Computed values

Compound  Space group  Case  Theory  Remark  Result  measured
Sr2NiCuP2  P-6m2, hexagonal  (11-20)-oriented surface, 4.0 Å film  HSE06  doubtful  calculated bandgap 0.31 eV  -
wurtzite HgSe  P63mc  -  PBEsol  -  shear modulus (VRH average) 13.83 GPa; modulus of elasticity (Hill average) 38.03 GPa; elastic modulus C11 70.70 GPa; elastic modulus C12 45.26 GPa; elastic modulus C13 36.18 GPa; elastic modulus C33 81.53 GPa  HgSe (F-43m): shear modulus = 14.8 GPa (isotropic average of measured elastic constants)
In5Al2PAs6  Imm2, orthorhombic  neutral vacancy on the As sublattice (VAs) (site 1 of 6), 28-atom cell  r2SCAN  -  calculated max. energy gap near EF 0.385 eV; calculated E_LUMO − E_HOMO 0.000 eV  -
Ca3HfZr2N6  C2/m, monoclinic  -  HSEsol  -  calculated smallest valence-to-conduction band gap at the same k-point 1.679 eV; reciprocal of the direction-averaged inverse hole effective mass 0.387 m_e  -